Simulation summary

| Formula | Space group | System | Theory | Remark | Result | measured |
|---|---|---|---|---|---|---|
| MgZn2S3 | P3m1 | at 1 GPa | DFT-PBEsol | without LO-TO splitting | highest optical phonon frequency at Γ 387 cm⁻¹ | - |
| tetragonal Sn8Ru3Mn | P422 | - | DFT-r2SCAN | doubtful: the cell and its end members may not have kept one structure | mixing energy relative to MnSn2 and RuSn2 in the I4/mcm structure -30.50 meV per atom | - |
| TiV3Rh2Pt2 | Fmmm | - | r²SCAN+SOC | - | DOS within ~0.4 eV of EF 0.951 states/eV per atom | - |
| tetragonal LiPd2Pt | P4/mmm | - | HSEsol | - | cell volume per atom 13.8 Å3/atom | - |
| ScHf2N | Cmmm | - | DFT (LDA) | - | E_form -1.10 eV/atom | - |
| orthorhombic Al4Cu2NiPt | Pmmm | - | HISS | - | calculated band gap 0.00 eV | - |
| KAs4O6Br | P6/mmm | - | PET-MAD-S 1.6 (machine-learned potential) | - | cell volume per atom 18.1 Å3/atom | volume 17.86 Å³/atom (diffraction) |
| tetragonal In2MgS4 | P-42m | - | QSGW | - | calculated band gap 3.59 eV | - |